Calculated properties

Formula  Space group  System  Functional  Remark  Result  experimental value
Ag1 F1 O1  C2/m  -  r²SCAN+D3(BJ)  -  electronic density of states near the Fermi level (within about 0.2 eV) 0.717 states/eV per atom  -
WAlN2  P3m1  (11-20) surface, 6.0 Å film  MS-PBEl  -  electron affinity χ 3.54 eV  -
tantalum titanium oxide (Ta2TiO6)  P4_2/mnm  (001) face, 8.9 Å film  DFT (PBEsol)  -  highest spin moment of any atom 0.000 μB  -
Ge1 O8 Zr3  I-42m  substitutional rhenium impurity at the zirconium site (Re_Zr) (4-fold site), 8.33% Re  DD-r²SCANH  doubtful: differences from other cells or methods may come from unequal k-meshes, smearings or other settings  highest spin moment of any atom 0.573 μB  -
In4AlAsSb4  Imm2  -  r²SCAN+D3(BJ)-ATM+SOC  doubtful: it includes the strain energy of another functional's geometry  ΔH_f -0.24 eV per atom  -
Pd7Ge  Fm-3m  Sn substituting for Ge, 1 in 4  SCAN+rVV10  doubtful: it includes the strain energy of another functional's geometry  energy of substitution -0.45 eV  -
Ge1 Si2  Pmna  neutral germanium self-interstitial (Ge_i), 24-atom cell, Si-rich  DFT (PBEsol)  -  defect formation energy 2.96 eV  -
V2Pd3 intermetallic  Cmcm  (110) face, 8.9 Å film  rev-vdW-DF2  -  electronic density of states near the Fermi level (within about 0.2 eV) 1.378 states/eV per atom  -
YPt2Ge  P63/mmc  (11-20) surface, 10.8 Å film  DFT (r2SCAN)  -  surface energy σ 1.37 J/m²  -
MnP-type palladium monosilicide  -  substitutional germanium impurity at the palladium site (Ge_Pd), 1 in 16  BEEF-vdW  doubtful: it includes the strain energy of another functional's geometry  energy of substitution 2.88 eV  -
C1 Cr1 N5 Nb5  Pm  substitutional hafnium impurity at the niobium site (Hf_Nb) (site 2 of 5), 1 in 10  r²SCAN+rVV10  not the ground state  electronic density of states near the Fermi level (within about 0.4 eV) 0.369 states/eV per atom; degree of spin polarisation around E_F 4.36 %; highest spin moment of any atom 2.755 μB  -
cadmium thiochromite thiospinel  -  substitutional phosphorus impurity at the sulfur site (P_S), 6.25% P  HSEsol  -  computed width of the largest electronic gap close to E_F 0.995 eV; computed energy gap between occupied and unoccupied states 0.000 eV; cell spin magnetic moment 23 μB; highest spin moment of any atom 3.134 μB  undoped CdCr2S4 (Fd-3m): optical gap 1.57 eV (optical absorption edge at room temperature)
calcium zinc oxysulfide  P6_3mc  -  hybrid DFT (HSE06)  -  lattice parameter along the a axis 3.755 Å; unit cell dimension c 11.43 Å; mass density 3.652 g/cm³; average distance from each atom to its closest neighbor 2.113 Å; shortest interatomic distance d_min 1.902 Å  a = 3.755 Å (hexagonal), density 3.66 g/cm³ (hexagonal, calculated from lattice parameters)
Ni2CuAl4  R-3m  (11-20) surface, 10.1 Å film  DFT-LDA  doubtful: it includes the strain energy of another functional's geometry  surface energy σ 1.68 J/m²  -
scandium indium selenide (Sc3In2Se6)  C2/m  (010) face, 11.5 Å film  r²SCAN+SOC  doubtful: it includes the strain energy of another functional's geometry  surface energy σ 0.72 J/m²  -
ordered Cd0.4Zn0.6S0.4Se0.6  Imm2  substitutional indium impurity at the zinc site (In_Zn) (next to 2 S and 2 Se), 1 in 9  PET-OMat-S (machine-learned potential)  -  energy of substitution 0.92 eV  -
FeCoPt2  Cm  (010) surface, 5.4 Å film  DFT (PBEsol)  -  electronic density of states near the Fermi level (within about 0.2 eV) 1.038 states/eV per atom; degree of spin polarisation around E_F -61.30 %; highest spin moment of any atom 3.103 μB  -
hafnium zirconium niobium nitride (Hf3Zr3NbN7)  Cm  substitutional chlorine impurity at the nitrogen site (Cl_N) (site 5 of 7), 1 in 21  DFT (PBEsol)  -  electronic density of states near the Fermi level (within about 0.4 eV) 0.342 states/eV per atom  -
Mg2Zn5O7  C2/m  In substituting for Zn (site 1 of 3), 1 in 15  DFT (r2SCAN)  doubtful  energy of substitution 1.71 eV  -
Ga2 Mn1 O8 Sb1  Cmmm  -  MS-PBEl  -  electronic density of states near the Fermi level (within about 0.4 eV) 0.229 states/eV per atom; degree of spin polarisation around E_F 75.03 %; highest spin moment of any atom 2.532 μB  -
Pd7 Se1 Te8  C2/m  middle pair  r²SCAN-L  doubtful: it includes the strain energy of another functional's geometry  defect pairing energy (negative when pairing is favourable) -0.323 eV  -
MgAg2In intermetallic  Fm-3m  substitutional platinum impurity at the silver site (Pt_Ag), 1 in 16  PET-OMat-S (machine-learned potential)  -  energy of substitution -1.16 eV  -
Ni3Ga7 intermetallic  Im-3m  substitutional iron impurity at the nickel site (Fe_Ni), 1 in 12  hybrid DFT (HSE06)  -  electronic density of states near the Fermi level (within about 0.4 eV) 0.255 states/eV per atom  -
Ca4IrZn  C2/c  (001) surface, 5.5 Å film  hybrid DFT (HSE06)  -  computed band gap 0.00 eV  -